Simulation summary

Formula  Symmetry  measured  Theory  Result
RbTiF4  P4/mbm, #127  -  r2SCAN+U  maximum local magnetic moment 0.69 Bohr magnetons; magnetisation μ$_{0M}$ 0.00 T; ferromagnetic stabilization energy relative to the lowest competing magnetic order -4 meV per magnetic atom
TiNiGa  P$\bar{6}$2m  -  r²SCAN  shear modulus 51.2 GPa; elastic modulus (E) 139 GPa
Li$_{4}$SnS$_{4}$  I4$_{1}$/amd  Li4SnS4 (orthorhombic, Pnma): band gap 3.54 eV  r²SCAN  calculated band gap 1.9 eV
Lu2NbO5(OH)  P-1  -  r²SCAN  ΔH$_{f}$ -3.2 eV per atom
PtGeS  P213  -  r²SCAN  calculated band gap 1.2 eV
RbBaAlF$_{6}$  F$\bar{4}$3m  -  r2SCAN+rVV10  magnetic moment 0.0 μB per atom
TiV$_{2}$C$_{3}$  P6$_{3}$/mmc  -  r²SCAN  ΔH$_{f}$ -0.6 eV per atom
PbI2  Cmce  PbI2 (R-3m): volume 41.84 Å³/atom (diffraction)  GGA-PBE  V/N 51 A^3/atom